Simulation summary

Within PBEsol, a neutral Y-on-Mg antisite in Mg3Y3PtCuZn in P3 (27-atom cell) is found to have a density of states within about 0.4 eV of the Fermi energy of 0.777 states/eV per atom. Within PBEsol, neutral interstitial Te (Te_i) in HfTe in P-6m2 (simulation box of 36 atoms) is found to have a density of states within about 0.4 eV of the Fermi energy of 0.284 states/eV per atom. A (001) slab of ThNa2K2O4 in C2/m (21.3 Å slab) was studied in r2SCAN+D3(BJ)-ATM, where its valence band maximum below the vacuum level equals 2.81 eV. A (11-20) slab of ordered Mg0.5Cd0.5Te in R3m (6.9 Å slab) was studied in PBEsol, where its calculated E_g^dir equals 1.935 eV. ordered ZnGe0.5Si0.5As2 in I-4 was studied in MS1, where its reciprocal of the direction-averaged inverse hole effective mass equals 0.156 mₑ. Experimentally, Mg0.4Cd0.6Te (alloy, F-43m) has a band gap of 2.35 eV (film, 5 K). Within r²SCAN, a (100) slab of ordered Mg0.4Cd0.6Te in C2 (10.2 Å slab) is found to have a calculated band-gap energy of 1.53 eV. Within vdW-DF-cx, a (11-20) slab of NbAlC2 in R-3m (9.3 Å slab) is found to have a density of states within about 0.2 eV of the Fermi energy of 0.280 states/eV per atom. Within PBEsol, a (001) slab of strontium peroxide (SrO2) in Immm (9.7 Å slab) is found to have a calculated band-gap energy of 1.82 eV. Ca incorporated on the K sublattice (CaK) in a sheet of OsKOCl4 (site fraction 1/4) was studied in PBEsol, where its WF equals 6.55 eV. Within r²SCAN, an ultrathin sheet of NaCN4H3O in Pmma (1 layer thick) is found to have a m_e* of 1.11 mₑ. Within LDA, the (010) surface of Ti4Mo3 in Cm (7.9 Å film) is found to have a density of states within about 0.2 eV of the Fermi energy of 1.237 states/eV per atom. ordered W0.25Mo0.75Se0.75Te1.25 in P1 was studied in HSE06, where its calculated maximum gap around the Fermi energy equals 1.140 eV and its calculated HOMO-LUMO energy gap ΔE_HL equals 1.140 eV. A neutral vacancy on the Al sublattice (VAl) (site 1 of 4) in ordered Ga0.5Al0.5As0.875Sb0.125 in Cm (simulation box of 32 atoms) was studied in r²SCAN, where its mean radial displacement of the defect's first coordination shell (positive outward) equals -0.104 Å and its maximum host-atom displacement equals 0.196 Å. Within r²SCAN, a (110) slab of PtIr4V5 in P4/mmm (7.7 Å slab) is found to have a WF of 4.88 eV. Within mBEEF, CoCr15 in Pm-3m (remark: doubtful) is found to have a density of states within about 0.4 eV of the Fermi energy of 0.367 states/eV per atom, a spin polarization near the Fermi level of 54.74 % and a maximum site-projected spin moment of 2.832 μ_B. Within r²SCAN, Ni incorporated on the Co sublattice (NiCo) in Pd6CoFe in P4/mmm (site fraction 1/4) (remark: doubtful) is found to have a substitutional energy of 0.04 eV. The (010) surface of HfCo6Ga5 in Cmmm (18.3 Å film) was studied in r²SCAN, where its WF equals 4.80 eV. Within N12-SX, vanadium incorporated on the W sublattice in a sheet of WAg2Se4 (site fraction 1/4) is found to have a calculated maximum gap around the Fermi energy of 1.365 eV and a maximum site-projected spin moment of 0.097 μ_B. Within LDA, a (101) slab of Ni5Pt in P4/mmm (12.5 Å slab) is found to have a WF of 4.72 eV. A (001) slab of Ti2GeO6 in P4_2/mnm (4.4 Å slab) was studied in HISS, where its calculated band-gap energy equals 3.67 eV. Within LDA, a (110) slab of SnIn2Se in I-42d (4.5 Å slab) is found to have a CBM depth below vacuum of 4.02 eV. Within TM, ordered Cd0.8Hg0.2S0.6Se0.4 in Imm2 is found to have a reciprocal of the direction-averaged inverse hole effective mass of 0.218 mₑ. Within WC, a (100) slab of NiSrGe2 in Cmmm (10.3 Å slab) (remark: doubtful: it includes the strain energy of another functional's geometry) is found to have an E_surf of 1.06 J/m^2. Zn substituting for Ga in HfNiGa in P-62m (1 in 9) was studied in HSE06 (remark: doubtful: it includes the strain energy of another functional's geometry), where its substitutional energy equals 0.72 eV. Mg6IrZn in I4/mmm was studied in LDA, where its bulk modulus equals 60 GPa. SnZnCs2Se4 in I-42m was studied in LDA, where its bulk modulus equals 28 GPa. Within LDA, Pd incorporated on the Ir sublattice (PdIr) in Al3Ir in P6_3/mmc (25% Pd substitution) is found to have a density of states within about 0.4 eV of the Fermi energy of 0.270 states/eV per atom. Within optB86b-vdW, ordered CdSn0.5Ge0.5As2 in C2 (remark: doubtful: it includes the strain energy of another functional's geometry) is found to have a mixing energy relative to CdSnAs2 and CdGeAs2 in the I-42d structure of 2.624 meV/atom. Within r²SCAN, BaZnO2 in P3121 is found to have a bulk modulus of 93 GPa. CrV6Ge in Pm-3 was studied in HSE06, where its density of states within about 0.4 eV of the Fermi energy equals 0.611 states/eV per atom. An ultrathin sheet of InScS3 in Cmc2_1 (2-layer stack) was studied in rVV10, where its reciprocal of the direction-averaged inverse hole effective mass equals 1.249 mₑ. In substituting for Zn (site 1 of 5) in CdZn5SSe5 in P3m1 (1 in 15) was studied in DD-r2SCANH (remark: doubtful), where its total spin moment per cell equals 0.500 μ_B and its maximum site-projected spin moment equals 0.150 μ_B.